crystal; space group; system; functional; remark; result; measured
PtSTe; P3m1, #156; neutral platinum vacancy (V_Pt), 27-atom host supercell, chemical potentials taken from the elemental phases; optB88-vdW; doubtful: it includes the strain energy of another functional's geometry; formation energy 1.58 eV; -
Al3P2As; P3m1, #156; -; PET-OMat-S (machine-learned potential); -; formation energy per atom -0.57 eV per atom; -
NbW3Se8; Pmm2, #25; neutral selenium vacancy (V_Se) (site 4 of 4), supercell size: 24 atoms; GFN1-xTB (tight binding); doubtful: the average over energy may be far from the value at the Fermi level itself, and can even change the other way; near-Fermi-level density of states (DOS, window half-width ≈ 0.4 eV) 0.200 states/eV per atom; -
VF4; -; O substituting for F (1-fold site) in a sheet, 12.5% O; LDA; doubtful; valence band maximum below the vacuum level 7.68 eV; -
LiPd7; Fm-3m, #225; -; r2SCAN; -; unit cell dimension a 7.764 angstrom; -
RuCoNiPt2Al5; Amm2; -; PBE; -; "ρ 9.244 g/cm³; mean nearest-neighbour distance 2.548 angstrom; unit cell dimension a 3.110 angstrom; length of lattice vector b 4.151 angstrom; unit-cell parameter c 20.70 angstrom; avg. distance from Ni to its 14 NNs 2.740 angstrom"; -
cubic Laves phase yttrium dialuminide; -; gallium at the aluminum position (Ga_Al), 1 in every 16 substituted; LDA; doubtful; near-Fermi-level density of states (DOS, window half-width ≈ 0.4 eV) 0.512 states/eV per atom; -
GeTiO4; Cmmm, #65; (100) surface plane, 13.0 Å thick film; PBE; -; valence band maximum below the vacuum level 7.60 eV; -
cubic boron monophosphide; -; (110) surface plane, 8.0 Å thick film; r2SCAN; doubtful: it includes the strain energy of another functional's geometry; γ_surf 2.11 J/m²; -
vacancy-ordered double perovskite cesium hexabromotellurate; -; -; PBE; -; mean atomic volume 40.3 A^3/atom; volume = 35.85 Å³/atom (diffraction)
ordered Mg0.25Zn0.75O; Amm2, #38; aluminum at the zinc position (Al_Zn) (site 1 of 2), 1 in every 12 substituted; PBE; -; "unit cell dimension a 3.289 angstrom; length of lattice vector b 7.959 angstrom; unit-cell parameter c 7.867 angstrom; ⟨d_NN⟩ (dopant site, 4-fold coordination) 1.813 angstrom; relative change in volume per atom -0.207 %"; -
monoclinic sodium nickelate; -; (100) surface plane, 7.5 Å thick film; PBEsol; -; "near-Fermi-level density of states (DOS, window half-width ≈ 0.2 eV) 0.372 states/eV per atom; spin polarization ratio near the Fermi energy -56.08 %; maximum atom-resolved spin moment 0.641 Bohr magnetons"; -
ordered ZnS0.5Te0.5; R3m, #160; neutral zinc vacancy (V_Zn) (next to 3 S and 1 Te), 28-atom host supercell, chemical potentials taken from the elemental phases; PET-MAD-S 1.6 (machine-learned potential); -; formation energy 2.33 eV; -
WMoS4; -; sheet, under +1% of biaxial strain in its plane; HSE06@PBE; -; "calculated largest energy gap near the Fermi level 2.266 eV; calculated HOMO-LUMO gap 2.266 eV"; -
scheelite-type rubidium pertechnetate; -; -; SevenNet-l3i5 (machine-learned potential); -; formation energy per atom -1.70 eV per atom; -
ordered Cd0.5Zn0.5O; R3m, #160; (11-20) surface plane, 6.9 Å thick film; PET-OMat-S (machine-learned potential); -; γ_surf 0.64 J/m²; -